Formula; Space group; Case; Method; Remark; Result; expt.
tetragonal Cu3CoTi4; No. 107; -; hybrid DFT (HSE06); doubtful: it includes the strain energy of another functional's geometry; E_f -0.02 eV atom⁻¹; -
tetragonal Cd2KRbAs2; No. 99; neutral missing K atom, 24-atom cell, μi = μi(pure element); DFT (PBEsol); -; formation energy E_f 1.49 eV; -
RuCoNi2; R-3m; (10-10) surface, 5.1 Å film; optPBE-vdW; -; work function 4.91 eV; -
YSc3In2N6; P3m1; neutral F interstitial, 48-atom cell, from the pure elements; hybrid DFT (HSE06); doubtful: it includes the strain energy of another functional's geometry; formation energy E_f 0.45 eV; -
tetragonal cerium disulfide; No. 129; Se incorporated on the S sublattice (8-fold site), 1/16 substitution; MGGAC; doubtful: the cells may be in different spin or electronic states, so their differences needn't come from the stated change; total magnetization of the cell 6.352 μB; -
orthorhombic zinc gallate; No. 74; neutral Ga on the Zn site, supercell size: 28 atoms; hybrid DFT (HSE06); -; "calculated widest DOS gap near the Fermi level EF 2.808 eV; calculated HOMO-LUMO gap 0.000 eV"; -
rhombohedral Fe2BaP2O8; No. 148; -; hybrid DFT (HSE06); -; largest on-site spin moment 3.687 μB; ordered moment = 5 μB (for Fe, powder neutron diffraction)
orthorhombic AlGa3P3As; No. 25; (010) facet, thickness t = 9.7 Å; DFT (PBEsol); -; calculated minimum direct energy gap 1.349 eV; -
Fe2PdAl2B2; Cmmm; (100) surface, 4.3 Å film; DFT (r2SCAN); -; "mean NN distance 2.117 Å; extent of the slab's atomic coordinates along the surface normal 2.980 Å; shortest nearest-neighbor distance 1.749 Å"; -
rhombohedral Al7P4As3; No. 146; Si incorporated on the P sublattice (site 2 of 2), 1/12 substitution; PET-OMat-S (machine-learned potential); -; energy of substitution 2.19 eV; -
monoclinic CoPTe; No. 14; (110) facet, thickness t = 12.2 Å; DFT (r2SCAN); doubtful: it includes the strain energy of another functional's geometry; surface energy γ 1.23 J/m^2; -
tetragonal ScLa4; No. 139; (101) facet, thickness t = 7.2 Å; DFT (LDA); -; work function 3.04 eV; -
orthorhombic AuY2; No. 62; Pd incorporated on the Au sublattice, 1/8 substitution; DFT (r2SCAN); -; energy of substitution 0.27 eV; -
cubic PtIrMo6; No. 200; Au incorporated on the Ir sublattice, 1/4 substitution; DFT (r2SCAN); -; mean density of states in a window of roughly ±0.4 eV centred on EF 0.987 states/eV per atom; -
Sc2NbZn; P4/mmm; (110) surface, 8.7 Å film; PBEsol+DMFT; -; "max. long-lived d moment (PM state) 0.215 μB; instantaneous d-shell moment (maximum over sites) 1.828 μB; m*/m_band 1.045"; -
tetragonal Rb2TeO2F4; No. 87; -; DFT (r2SCAN); -; "cell parameter a 5.932 Å; lattice constant c 9.843 Å"; -
orthorhombic AlNaP2S6; No. 43; As incorporated on the S sublattice (site 2 of 3), 1/24 substitution; DFT (LDA); doubtful; calculated widest DOS gap near the Fermi level EF 1.484 eV; -
orthorhombic Nb3B4; No. 71; (010) facet, thickness t = 8.2 Å; PET-OMAD-S (machine-learned potential); -; surface energy γ 3.55 J/m^2; -
rhombohedral Al6InSb7; No. 160; Ga incorporated on the In sublattice, 1/4 substitution; hybrid DFT (HSE06); -; energy of substitution -0.18 eV; -
InGeTe3; -; two-dimensional (2D) nanosheet; PBEsol+D3; -; E_vac − E_CBM 4.22 eV; -
trigonal Pd2SrBaP2; No. 164; S incorporated on the P sublattice, 1/8 substitution; DFT (LDA); doubtful: it includes the strain energy of another functional's geometry; energy of substitution -1.43 eV; -
tetragonal RuBa2N2; No. 139; neutral Ru interstitial, supercell size: 25 atoms; DFT (r2SCAN); doubtful: the moment doesn't fit the electron count, so bands are partly filled on this k-mesh; "total magnetization of the cell 3.744 μB; largest on-site spin moment 0.702 μB"; -
Sc2IrCoGa4; Amm2; (010) surface, 4.1 Å film; DFT (r2SCAN); -; "mean NN distance 2.437 Å; extent of the slab's atomic coordinates along the surface normal 2.617 Å; shortest nearest-neighbor distance 2.309 Å"; -
Ru2PtGa3; -; (010) film, about 13 Å thick ({110} on the underlying cubic axes), with Fe for the outermost Ru; DFT (LDA); -; work function 4.89 eV; -
Y2CI2; -; two-dimensional (2D) nanosheet; DFT (PBEsol); -; E_vac − E_VBM 5.04 eV; -
monoclinic CsIBr; No. 8; -; mTASK; doubtful; electron band mass 2.67 mₑ; -
tetragonal Co4Fe2CGe2; No. 139; (101) facet, thickness t = 16.5 Å; DFT (PBEsol); -; surface energy γ 2.11 J/m^2; -
tetragonal NpYSb2; No. 123; (110) facet, thickness t = 6.1 Å; PBEsol+SOC; -; "mean density of states in a window of roughly ±0.2 eV centred on EF 1.524 states/eV per atom; largest on-site spin moment 3.487 μB; maximum absolute site-resolved orbital moment m_orb 4.154 μB"; -
tetragonal PdRb2H2; No. 139; (001) facet, thickness t = 19.0 Å; hybrid DFT (HSE06); doubtful; calculated band gap 1.65 eV; -
tetragonal TiZr2HfN4; No. 99; (110) facet, thickness t = 11.2 Å; optB88-vdW; -; work function 2.73 eV; -
hexagonal ZnKP; No. 187; (11-20) facet, thickness t = 8.1 Å; DFT (LDA); -; E_vac − E_VBM 3.58 eV; -
Au8CuGe2; C2/m; neutral N interstitial, 33-atom cell; WC; -; mean density of states in a window of roughly ±0.4 eV centred on EF 0.304 states/eV per atom; -